Calculated properties

MgZr₂Rh (P4mm) by HISS => average volume per atom 20 Å^3/atom
Hg₄PbSe₄Te (Imm2) by DFT-r2SCAN => average volume per atom 33 Å^3/atom
SiC (silicon carbide) (Imm2), at 15 GPa by DFT-r2SCAN => average volume per atom 10 Å^3/atom; vs measured: SiC (27-layer polytype, R3m) at ambient pressure: volume = 10.34 Å³/atom (diffraction)
RbMoTeO₆ (P312), +1% uniaxial strain along [0001] by DFT-r2SCAN => average volume per atom 17 Å^3/atom
Ba₂AgCu₂ (R3̄m) by DFT-PBEsol => average volume per atom 32 Å^3/atom
Zn6Te5S (Cm), +2% biaxial strain in the (001) plane by r2SCAN+D3(BJ) => average volume per atom 27 Å^3/atom
AgP₃O₆ (P2/m) by DFT-r2SCAN => average volume per atom 14 Å^3/atom
Zr₂VAlN₂ (Imm2) by DFT-r2SCAN => average volume per atom 14 Å^3/atom
Ca2AsI (R-3m) by DFT-PBEsol => average volume per atom 30 Å^3/atom; vs measured: volume = 31.10 Å³/atom (diffraction)
HfSi₂GeSe₈ (Cmm2) by DFT (LDA) => average volume per atom 22 Å^3/atom
BClBrI (P21/m), at 1 GPa by HSE06+D3 => average volume per atom 31 Å^3/atom
chalcostibite CuSbS2 (Pnma), -0.5% uniaxial strain along [001] by DFT-PBEsol => average volume per atom 20 Å^3/atom; vs measured: unstrained CuSbS2 (Pnma): volume = 20.70 Å³/atom (diffraction)
Ta3Nb5 (P4/mmm) by DFT-r2SCAN => average volume per atom 18 Å^3/atom
ZnAg₃ (Pmmm) by OFR2 => average volume per atom 16 Å^3/atom
MoSe₃ (molybdenum triselenide) (P6₃22) by PET-MAD-S 1.6 (machine-learned potential) => average volume per atom 22 Å^3/atom
MgScCu₂Ga₂ (P3̄m1) by DFT-r2SCAN => average volume per atom 16 Å^3/atom